[EAM (force field)] TiTaAl2 in P3m1, -2.4% biaxial strain in the (0001) plane (remark: doubtful: it relaxed to a cell whose proportions differ from the given one's by over 8%): volume per atom = 17 Å³ per atom
[LDA] PtSn4 in Ccce: volume per atom = 23 Å³ per atom [lab value: volume 23.39 Å³/atom (diffraction)]
[PET-OMat-S (machine-learned potential)] Hf2NbVO8 in Cmm2, -3% uniaxial strain along [100]: volume per atom = 12 Å³ per atom
[PET-OMat-S (machine-learned potential)] Nb3W3Co6Pt in Cm: volume per atom = 14 Å³ per atom
[GGA-PBEsol] PbSnSeTe in P4/mmm, at 2 GPa: volume per atom = 29 Å³ per atom
[GGA-PBEsol] Rb2PtCl4 in P4/mmm: volume per atom = 31 Å³ per atom
[GGA-PBE] Ta3Ge2Si4 in C2, uniaxial [100] strain of -1%: volume per atom = 15 Å³ per atom
[PET-MAD-S 1.6 (machine-learned potential)] xenotime YPO4: volume per atom = 12 Å³ per atom [lab value: volume 11.94 Å³/atom (diffraction)]
[PET-OMAD-S (machine-learned potential)] Y2BiO2 in I4/mmm, -0.75% biaxial strain in the (001) plane: volume per atom = 19 Å³ per atom
[LDA] Mg2Ni in I4/mcm: volume per atom = 16 Å³ per atom [lab value: Mg2Ni (P6222): volume 17.25 Å³/atom (diffraction)]
[GGA-PBE] MgGd2Ge2 in P4/mbm, uniaxial [001] strain of +1.5%: volume per atom = 23 Å³ per atom [lab value: unstrained MgGd2Ge2 (P4/mbm): volume 22.77 Å³/atom (diffraction)]
[GGA-PBE] In in Pm-3m: volume per atom = 29 Å³ per atom [lab value: In (I4/mmm): volume 25.49 Å³/atom (diffraction)]
[r²SCAN] HfRhGe in P-62m, -1.5% biaxial strain parallel to (10-10): volume per atom = 16 Å³ per atom
[GGA-PBE] YInN2 in R-3m: volume per atom = 14 Å³ per atom
[rVV10] Sn4Ge2Se3Te3 in P2/m: volume per atom = 30 Å³ per atom
[PET-MAD-S 1.6 (machine-learned potential)] B31 NiSi, -1.6% biaxial strain parallel to (010): volume per atom = 12 Å³ per atom [lab value: unstrained NiSi (Pnma): volume 12.10 Å³/atom (diffraction)]
[GGA-PBEsol] ScInSe3 in I-4m2, +1.5% biaxial strain parallel to (001): volume per atom = 26 Å³ per atom
[PET-OMat-S+D3(BJ) (machine-learned potential)] monoclinic ZnWO4, -1% biaxial strain parallel to (100): volume per atom = 11 Å³ per atom [lab value: unstrained ZnWO4 (P2/c): volume 11.03 Å³/atom (diffraction)]
[r2SCAN+D3(BJ)] zinc-blende CdS, at 8 GPa: volume per atom = 23 Å³ per atom [lab value: CdS (F-43m) at ambient pressure: volume 24.81 Å³/atom (diffraction)]
[r²SCAN] rock-salt ScN, at 5 GPa: volume per atom = 11 Å³ per atom [lab value: ScN (Fm-3m) at ambient pressure: volume 11.46 Å³/atom (diffraction)]
[SCAN] SiGe in P3m1: volume per atom = 21 Å³ per atom
[r²SCAN] NiCuAl2 in P4/mmm, +1% biaxial strain in the (100) plane: volume per atom = 12 Å³ per atom
[optB88-vdW] hcp Al in P6_3/mmc: volume per atom = 17 Å³ per atom [lab value: Al (Fm-3m): volume 16.60 Å³/atom (diffraction)]
[GGA-PBE] WSiC2 in P3m1: volume per atom = 12 Å³ per atom